Calculated properties

Calculations on Cs₆OTe₂ (Fm3̄m, #225) with r²SCAN + spin-orbit coupling yield a r²SCAN bandgap including SOC of 2.05 eV.

With r²SCAN + spin-orbit coupling, we obtain for Na₃AuO₂ (Ibam, #72) a r²SCAN bandgap including SOC of 1.68 eV.

With r²SCAN + spin-orbit coupling, we obtain for KNa₂Zn₂F₇ (I4/mmm, #139) a r²SCAN bandgap including SOC of 4.72 eV.

With r²SCAN + spin-orbit coupling, we obtain for FeSn₃Se (Pm3̄m, #221) a r²SCAN bandgap including SOC of 0.71 eV.

With r²SCAN + spin-orbit coupling, we obtain for CaGeBr₄ (C2, #5) a r²SCAN bandgap including SOC of 3.05 eV.

Calculations on RbSeF₅ (Pnma, #62) with r²SCAN + spin-orbit coupling yield a r²SCAN bandgap including SOC of 5.16 eV.

With r²SCAN + spin-orbit coupling, we obtain for BaCa₃F₈ (Pm3̄m, #221) a r²SCAN bandgap including SOC of 7.16 eV.

When Sr3SiO (Pnma) is measured, the band gap is 0.84 eV (powder, diffuse reflectance). With r²SCAN + spin-orbit coupling, we obtain for Sr₃SiO (Imma, #74) a r²SCAN bandgap including SOC of 0.37 eV.

With r²SCAN + spin-orbit coupling, we obtain for tetragonal silver cadmium iodide (I4̄2m, #121) a r²SCAN bandgap including SOC of 1.97 eV.

With r²SCAN + spin-orbit coupling, we obtain for alpha-Mg₄B₂S₆O₂₅ a r²SCAN bandgap including SOC of 6.97 eV.

Calculations on SnAs₂Te₄ (R3̄m, #166) with r²SCAN + spin-orbit coupling yield a r²SCAN bandgap including SOC of 0.10 eV.

Calculations on RbLi₂ScSb₂ (P3̄m1, #164) with r²SCAN + spin-orbit coupling yield a r²SCAN bandgap including SOC of 0.52 eV.

Calculations on Ba₂CaSe₃ (Fddd, #70) with r²SCAN + spin-orbit coupling yield a r²SCAN bandgap including SOC of 2.17 eV.

Calculations on RbTiO(AsO4) (Pna21) with r²SCAN + spin-orbit coupling yield a r²SCAN bandgap including SOC of 3.61 eV.

Calculations on C₂₀H₄₀Ag₂N₂O₆S₈ (P1̄, #2) with r²SCAN + spin-orbit coupling yield a r²SCAN bandgap including SOC of 3.27 eV.

Calculations on SrZnSb (C2/m, #12) with r²SCAN + spin-orbit coupling yield a r²SCAN bandgap including SOC of 0.56 eV.